Computed values

| crystal | symmetry | case | theory | remark | result | measured |
|---|---|---|---|---|---|---|
| CsRbTeF<sub>6</sub> | P3, No. 143 | - | HSE06 | - | a 6.750 Å; lattice constant c 4.504 Å | - |
| MgCuP | F-43m | - | r²SCAN | - | a 5.792 Å | - |
| hcp ruthenium | P6<sub>3</sub>/mmc, No. 194 | Cu<sub>Ru</sub> center, biaxial ε<sub>∥</sub> = +1.6% on (0001), 6.25% Cu | PBEsol | - | a 2.732 Å; lattice constant c 4.194 Å; average distance from the impurity site to the 12 nearest atoms 2.684 Å; change in average atomic volume -0.358 % | - |
| K<sub>2</sub>TeBr<sub>4</sub>I<sub>2</sub> | C2/m, No. 12 | - | r²SCAN | - | a 13.57 Å; unit-cell edge length b 7.708 Å; lattice constant c 7.945 Å | - |
| ordered In<sub>0.2</sub>Ga<sub>0.2</sub>Al<sub>0.6</sub>N | Imm2, No. 44 | - | HSE06 | - | a 3.189 Å; unit-cell edge length b 3.189 Å; lattice constant c 22.59 Å | - |
| LaYPd<sub>4</sub>Al<sub>2</sub> | P-6m2, No. 187 | - | r²SCAN | - | a 4.388 Å; lattice constant c 9.472 Å | - |
| Mn<sub>2</sub>FeSi | I4/mmm, No. 139 | - | r²SCAN | doubtful: the cell may not be fully relaxed | a 4.099 Å; lattice constant c 11.55 Å | - |
| vanadium diselenide | P6<sub>3</sub>/mmc, No. 194 | - | r2SCAN+D3(BJ) | - | a 3.364 Å; lattice constant c 24.86 Å; volumetric mass density 5.696 g/cm³; average nearest-neighbor distance 2.489 Å; average spacing between adjacent layers 6.216 Å | - |
| Ca<sub>2</sub>FeWO<sub>6</sub> | R3, No. 146 | Ta<sub>W</sub> center, on 1 of 4 sublattice sites | r²SCAN | - | a 5.517 Å; lattice constant c 13.42 Å; average distance from the impurity site to the 6 nearest atoms 1.985 Å; change in average atomic volume 0.992 % | - |
| In2Al3P5 | Cm | Ga substituting for Al (site 2 of 3), 1 in 9 | r²SCAN | - | a 13.21 Å; unit-cell edge length b 3.982 Å; lattice constant c 9.773 Å; average distance from the impurity site to the 4 nearest atoms 2.385 Å; change in average atomic volume -0.037 % | - |
| In3Sn4 | I4/mmm | Si substituting for In (next to 8 In and 4 Sn), 1 in 15 | PBEsol | - | a 3.558 Å; lattice constant c 28.56 Å; average distance from the impurity site to the 12 nearest atoms 3.245 Å; change in average atomic volume -1.044 % | - |
| Y<sub>2</sub>Pt<sub>6</sub>Al | C2/m, No. 12 | - | r²SCAN | - | a 9.595 Å; unit-cell edge length b 5.576 Å; lattice constant c 6.239 Å; volumetric mass density 14.11 g/cm³; average nearest-neighbor distance 2.585 Å; interaxial angle β in the conventional cell 104.1 deg | - |
| MgCd2S2Se | Imm2 | As substituting for Se, 1 in 5 | HSE06 | - | a 4.099 Å; unit-cell edge length b 4.203 Å; lattice constant c 17.91 Å; average distance from the impurity site to the 4 nearest atoms 2.622 Å; change in average atomic volume 0.128 % | - |
| CuSbSnS<sub>4</sub> | Imma, No. 74 | P<sub>Sb</sub> center, on 1 of 4 sublattice sites | PBEsol | - | a 7.385 Å; unit-cell edge length b 7.563 Å; lattice constant c 10.39 Å; average distance from the impurity site to the 6 nearest atoms 2.518 Å; change in average atomic volume -2.656 % | - |
| Ba<sub>2</sub>AuSe | Cmcm, No. 63 | I<sub>Se</sub> center, on 1 of 8 sublattice sites | r²SCAN | - | a 4.570 Å; unit-cell edge length b 25.80 Å; lattice constant c 4.867 Å; average distance from the impurity site to the 6 nearest atoms 3.513 Å; change in average atomic volume 0.642 % | - |
| YRuGa3 | Pm-3m | Al substituting for Ga (14-fold site), 1 in 18 | r²SCAN | - | a 6.388 Å; average distance from the impurity site to the 14 nearest atoms 3.209 Å; change in average atomic volume -0.057 % | - |
| Hf<sub>6</sub>Zr<sub>2</sub>N | Fm-3m, No. 225 | Mo<sub>Hf</sub> center, on 1 of 24 sublattice sites | r²SCAN | - | a 8.975 Å; mean dopant–nearest-neighbour distance 2.182 Å; change in average atomic volume -1.172 % | - |
| trinickel phosphide | - | (001)-oriented slab, thickness t ≈ 10 Å | PBEsol | - | a 3.340 Å; unit-cell edge length b 7.768 Å; average nearest-neighbor distance 2.196 Å; separation of the outermost nuclei along the surface normal 8.721 Å | - |
| WMoSSe3 | P-6m2 | Cr substituting for Mo, 1 in 6 | r2SCAN+rVV10 | - | a 3.259 Å; lattice constant c 25.91 Å; average distance from the impurity site to the 6 nearest atoms 2.438 Å; change in average atomic volume -0.630 % | - |
| ordered Ba<sub>0.5</sub>Sr<sub>0.25</sub>Ca<sub>0.25</sub>O | P2/m, No. 10 | - | r²SCAN | - | a 6.422 Å; unit-cell edge length b 3.712 Å; lattice constant c 6.491 Å | - |
| rutile germanium dioxide | P4<sub>2</sub>/mnm, No. 136 | F<sub>O</sub> center, F doping level: 12.5% | r²SCAN | - | a 4.519 Å; lattice constant c 2.961 Å; average distance from the impurity site to the 3 nearest atoms 2.104 Å; change in average atomic volume 7.758 % | - |
| Y<sub>6</sub>In<sub>3</sub>O<sub>2</sub> | I4/mmm, No. 139 | - | r²SCAN | - | a 4.686 Å; lattice constant c 24.66 Å; volumetric mass density 5.580 g/cm³; average nearest-neighbor distance 2.578 Å; minimum atomic pair distance r<sub>min</sub> 2.337 Å | - |
| LaNi<sub>2</sub>AsN | Cmcm, No. 63 | - | r²SCAN | - | a 3.701 Å; unit-cell edge length b 11.38 Å; lattice constant c 6.916 Å; volumetric mass density 7.870 g/cm³; average nearest-neighbor distance 2.164 Å; average distance between As and its 6 nearest neighbours 2.399 Å | a = 3.716, b = 11.415, c = 6.979 Å (300 K, powder X-ray diffraction, on the paper's own axes) |
| Zr<sub>3</sub>NbCu<sub>2</sub> | P4/mmm, No. 123 | - | r²SCAN | - | a 3.272 Å; lattice constant c 10.31 Å | - |
| Gd<sub>3</sub>InO<sub>6</sub> | Cmc2<sub>1</sub>, No. 36 | Hg<sub>In</sub> center, on 1 of 4 sublattice sites | PBEsol | - | a 8.956 Å; unit-cell edge length b 11.21 Å; lattice constant c 5.601 Å; average distance from the impurity site to the 4 nearest atoms 2.241 Å; change in average atomic volume -0.364 % | - |
| B20 NiSi | P213 | W substituting for Si, 1 in 16 | r²SCAN | - | a 4.503 Å; average distance from the impurity site to the 7 nearest atoms 2.564 Å; change in average atomic volume 2.579 % | - |
| MgLaPt | P4/nmm | Ag substituting for Mg, 1 in 8 | r²SCAN | - | a 4.197 Å; lattice constant c 8.001 Å; average distance from the impurity site to the 8 nearest atoms 2.920 Å; change in average atomic volume -0.376 % | - |
| ordered Hg<sub>0.4</sub>Zn<sub>0.6</sub>S | Imm2, No. 44 | - | HSE06 | - | a 3.952 Å; unit-cell edge length b 19.96 Å; lattice constant c 5.617 Å; volumetric mass density 5.679 g/cm³; average nearest-neighbor distance 2.388 Å; minimum atomic pair distance r<sub>min</sub> 2.339 Å | - |
| CdI2-type silicon disulfide | P-3m1, No. 164 | - | HSE06+D3 | - | a 3.257 Å; lattice constant c 5.967 Å | - |
| Mg<sub>3</sub>Pt<sub>2</sub>Sn<sub>2</sub> | P6<sub>3</sub>/mmc, No. 194 | - | r²SCAN | - | a 4.479 Å; lattice constant c 16.17 Å | - |
| AgCuCdSiTe4 | I-4 | Ga substituting for Cd, 1 in 5 | r²SCAN | - | a 6.270 Å; lattice constant c 12.06 Å; average distance from the impurity site to the 4 nearest atoms 2.780 Å; change in average atomic volume -0.118 % | - |
| CsZn4P3 | P4/mmm | aluminum incorporated on the zinc sublattice, 1 in 16 | r²SCAN | - | a 4.111 Å; lattice constant c 10.22 Å; average distance from the impurity site to the 4 nearest atoms 2.417 Å; change in average atomic volume 0.668 % | - |